DFT results

Q: What does a Pourbaix diagram (r2SCAN, with tabulated energies of ions and oxides) give for A15 Nb₃Sb (pH: 7)?
A: The driving force to decompose in water at pH 7 and 0 V is 1.89 eV per atom, the share of its atoms other than O and H that dissolve or leave as gas at pH 7 and 0 V is 0.00 % and the volume of the solids with oxygen that it turns into at pH 7 and 0 V, over its own is 1.7.